{"formula": "zinc-blende BeO", "observed": "BeO (wurtzite (B4), P63mc): bulk modulus = 249 GPa (300 K, ultrasonic)", "xc": "GGA-PBEsol", "bulk modulus [GPa]": 217}
{"formula": "B2 VRu", "sg": "Pm-3m", "xc": "DFT-LDA", "bulk modulus [GPa]": 293}
{"formula": "C1 O4 Si1", "sg": "Cc, monoclinic", "xc": "SevenNet-l3i5 (machine-learned potential)", "bulk modulus [GPa]": 45}
{"formula": "Hg5 S3 Se2", "sg": "I-4m2, tetragonal", "xc": "Stillinger-Weber (force field)", "bulk modulus [GPa]": 61}
{"formula": "Nb1 Re2", "sg": "I4/mmm, tetragonal", "xc": "GGA-PBE", "bulk modulus [GPa]": 293}
{"formula": "H3 Mg3 Sb1", "sg": "Pm-3m, cubic", "xc": "PET-OMat-S (machine-learned potential)", "bulk modulus [GPa]": 41}
{"formula": "Nb", "sg": "Im-3m", "observed": "bulk modulus = 170.2 GPa (298 K, isothermal)", "xc": "CHGNet 0.3.0 (machine-learned potential)", "bulk modulus [GPa]": 132}
{"formula": "Mo3 S8 Ti1", "sg": "P-6m2, hexagonal", "xc": "GFN1-xTB (tight binding)", "remark": "doubtful: it relaxed to a cell whose proportions differ from the given one's by over 8%", "bulk modulus [GPa]": 54}
{"formula": "As2 Cl2 Nb1 V1", "sg": "P2/m, monoclinic", "xc": "PET-OMat-S (machine-learned potential)", "bulk modulus [GPa]": 42}
{"formula": "Hf1 O8 Ta2 Zn1", "sg": "P2, monoclinic", "xc": "MACE-MPA-0 (machine-learned potential)", "bulk modulus [GPa]": 160}
{"formula": "O6 Pb2 Sn1 Ti1", "sg": "P4/mmm, tetragonal", "xc": "MACE-MPA-0+D3(BJ) (machine-learned potential)", "bulk modulus [GPa]": 170}
{"formula": "Al1 In1 Sb2", "sg": "P3m1, trigonal", "xc": "GGA-PBE", "bulk modulus [GPa]": 42}